Simulation summary

## rhombohedral TaIrBa$_{2}$Se$_{6}$ [R$\bar{3}$]
r²SCAN+rVV10 results
density: 7.42 g/cm³
energy above competing phases: 230 meV/atom
cohesive energy: 4.84 eV/atom

## tetragonal Al$_{2}$Co$_{4}$ScLu [P4/mmm]
DFT-r2SCAN results
formation energy: -0.35 eV/atom

## tetragonal scandium phosphate [I4$_{1}$/a]
DD-r²SCANH results
calculated band gap: 7.37 eV
experimental value: ScPO4 (I41/amd): optical gap 7.5 eV (powder, exciton peak in VUV luminescence excitation spectrum)

## tetragonal Pt$_{2}$SCl$_{2}$ [I$\bar{4}$m2], without spin polarization
DFT-PBE results
density: 6.76 g/cm³
cohesive energy: 3.88 eV/atom

## orthorhombic Ir$_{5}$CaB$_{4}$ [Fmm2]
DFT-PBE results
calculated band gap: 0.00 eV

## monoclinic MoCrF$_{6}$ [P2$_{1}$/c]
r²SCAN+U results
density: 4.25 g/cm³
energy above competing phases: 15 meV/atom

## tetragonal V$_{3}$MnO$_{4}$ [I4/mmm], double counting: following, kelvin: 600
PBEsol+DMFT at 600 K, paramagnetic results
paramagnet's gap by DMFT: 2.8 eV
paramagnet's largest lasting local moment along one axis by DMFT: 4.8 μB
largest instantaneous local moment along one axis by DMFT: 4.84 μB

## zircon-type samarium chromate(V)
DFT-PBE results
remark: 4f moments left out
largest atomic moment: 0.74 μB
magnetisation: 0.14 T
size of the spin polarisation at Fermi level: 100 %
lead of parallel spins over the best other order: 9 meV per magnetic atom